Computed values

hexagonal Gd2O2S in P-3m1 by r2SCAN+SOC → largest spin moment on one atom 6.691 μB, largest orbital moment on one atom, in size 0.008 μB; vs observed: ordered moment 6.78 μB (powder, for Gd, 1.8 K, magnetisation plateau above 12 T)
LaMgNi2Zn2 in P-3m1 by HSE06 → density of states within about 0.2 eV of the Fermi level 0.330 states/eV per atom
Mo5Ta3 in P4mm by PET-MAD-S 1.6 (machine-learned potential) → shear modulus (Hill average) 90.98 GPa, Young's modulus (Hill average) 232.8 GPa, elastic constant C11 310.9 GPa, elastic constant C12 111.3 GPa, elastic constant C13 109.2 GPa, elastic constant C33 300.7 GPa
Co3CuMo2 in P-6m2 by PBEsol (remark: doubtful) → elastic constant C33 403.6 GPa, elastic constant C44 89.06 GPa, largest spin moment on one atom 0.592 μB, Poisson's ratio (Hill average) 0.349, longitudinal speed of sound in a polycrystal 5.820 km/s, transverse speed of sound in a polycrystal 2.800 km/s
TaNb3B4 in Cm by PET-OMat-S (machine-learned potential) → formation energy -0.77 eV per atom
In4BSb5 in R3m by r2SCAN → lowest optical phonon at the zone centre (negative if imaginary) 26.45 cm⁻¹
Bi2O2Te in Fmmm by PET-OMAD-S (machine-learned potential) → volume 19.8 Å³ per atom
AuCl3Pb in Pm, on the lattice of AgPbCl3 by r2SCAN → static dielectric constant 8.8
SrPdTe in I41md by r2SCAN (remark: doubtful: the gap is so narrow that the bands may be inverted) → hole mass (harmonic mean over directions) 0.407 m_e
MoNNb in P4/nmm by r2SCAN+SOC → density of states within about 0.2 eV of the Fermi level 0.293 states/eV per atom
C4HfNb2Ta in Pmmm by r2SCAN → density of states within about 0.2 eV of the Fermi level 0.335 states/eV per atom
AuGeLi2 in F-43m by CHGNet 0.3.0 (machine-learned potential) → volume 15.4 Å³ per atom; vs observed: volume 14.68 Å³/atom (diffraction)
ordered Mo0.25W0.75 in Immm, -2% biaxial strain in the (010) plane by r2SCAN → volume 15.5 Å³ per atom
PbSe2Sr in P4/mmm by LDA → hole mass (harmonic mean over directions) 0.108 m_e
As3Ga2In4Sb3 in P3m1 by HSE06 (remark: doubtful: it includes the strain energy of another functional's geometry) → formation energy -0.24 eV per atom
Cu3Mg2Sc2Zn in P-4m2, on the lattice of Mg2Sc2Au3Zn by HSE06 → density of states within about 0.2 eV of the Fermi level 0.581 states/eV per atom
Ag2NbTa3W2 in Pmm2, on the lattice of Ta3NbW2Ru2 by PBEsol → density of states within about 0.2 eV of the Fermi level 0.809 states/eV per atom
Cd2Pb4Se5Te in P-3m1 by PBEsol → computed smallest direct gap 0.300 eV
Pt3W in Pm-3m by rev-vdW-DF2 → formation energy -0.04 eV per atom
Hg5SeTe4 in I-4 by r2SCAN+rVV10 → volume 33.5 Å³ per atom
Cd5S3SeTe in Imm2 by Stillinger-Weber (force field) → bulk modulus 55 GPa
AgMo4 in P-1 by HISS → computed band gap 0.00 eV
B2 NiMn in Pm-3m, +1.5% uniaxial strain along [111] by PBEsol → computed band gap 0.00 eV; vs observed: unstrained NiMn (L1_0, P4/mmm): band gap 0 eV (a metal, no gap)
Ti3Mo in Amm2 by WC → density of states within about 0.2 eV of the Fermi level 1.389 states/eV per atom, mean Fermi velocity 2.437 10⁵ m/s
CN3Nb2W2 in Pmm2 by PET-OMAD-S (machine-learned potential) (remark: without LO-TO splitting) → highest zone-center phonon 639 cm⁻¹
SZr2 in P6_3/mmc, +1.5% uniaxial strain along [0001] by PET-OMAD-S (machine-learned potential) → lowest optical phonon at the zone centre (negative if imaginary) 62.37 cm⁻¹
Ag2O4SiZn in I-42m by r2SCAN+D3(BJ)-ATM → electron effective mass 0.33 electron masses
Cu2ScSi2 in Fmmm by r2SCAN → density of states within about 0.4 eV of the Fermi level 0.231 states/eV per atom, highest zone-centre vibration of the computed cell 519.1 cm⁻¹
AsMgNaO4 in I-4 by PBEsol → shear modulus (Hill average) 18.07 GPa, Young's modulus (Hill average) 47.85 GPa, elastic constant C11 76.19 GPa, elastic constant C12 32.16 GPa, elastic constant C13 36.33 GPa
Mg2O8SiSnZn2 in C2/m by HSE12 → volume 10.4 Å³ per atom
ordered Hg0.25Zn0.75Te in Amm2 by CHGNet 0.3.0 (machine-learned potential) (remark: without LO-TO splitting) → highest zone-center phonon 161 cm⁻¹
LaPdSb in F-43m by rSCAN → electron effective mass 0.49 electron masses